[PBE+D3(BJ)] NbNBr, two-dimensional crystal: E_f = -0.64 eV/atom
[DFT-PBEsol] VCr [P4/nmm], SL with (m, n) = (2, 2): bulk resistivity × MFP, c direction = 6.116 10⁻¹⁶ Ω m²
[mBJ] Fe2TeSeS2 [Pm], SL with (m, n) = (1, 1) (remark: doubtful): average electron effective mass = 1.48 mₑ
[DFT-PBE] Ir: atomic volume = 14.5 Å³ per atom [experimental value: volume = 14.15 Å³/atom (diffraction)]
[PBE+D3(BJ)] cubic CsSnBr3: average electron effective mass = 0.10 mₑ
[DFT-PBEsol] TaWMo2As4 [Pmm2]: density of states within about 0.4 eV of the Fermi energy = 0.507 states/eV per atom
[DFT-PBEsol] FeSeS [P21212], SL with (m, n) = (2, 2): polycrystalline shear modulus in the Voigt-Reuss-Hill approximation = 115.1 GPa, VRH-averaged elastic modulus E = 275.1 GPa, Poisson's ratio from the Hill-averaged bulk and shear moduli = 0.195, polycrystalline longitudinal sound velocity = 6.911 km/s, polycrystalline shear wave velocity = 4.252 km/s, Debye temperature from elastic wave velocities = 572.7 K
[DFT-PBEsol] LiCuTa2O6 [R-3], 2 + 2 superlattice: atomic volume = 10.7 Å³ per atom
[MACE-MPA-0+D3(BJ) (machine-learned potential)] Ga2SeS, two-dimensional crystal, 2L, θ = 0°, S-over-hollow registry: binding energy per unit area between the two layers = 0.310 J/m²
[DFT-r2SCAN] Al6SnAu [P4/mmm], SL with (m, n) = (1, 1): atomic volume = 17.3 Å³ per atom
[DFT-PBE] In2AlGaN4 [P2221], SL with (m, n) = (2, 2): atomic volume = 13.4 Å³ per atom
[EAM (force field)] AgPb [P4/nmm], SL with (m, n) = (2, 2): polycrystalline shear modulus in the Voigt-Reuss-Hill approximation = 14.62 GPa, VRH-averaged elastic modulus E = 40.50 GPa, Poisson's ratio from the Hill-averaged bulk and shear moduli = 0.385, polycrystalline longitudinal sound velocity = 2.659 km/s, polycrystalline shear wave velocity = 1.148 km/s, Debye temperature from elastic wave velocities = 134.6 K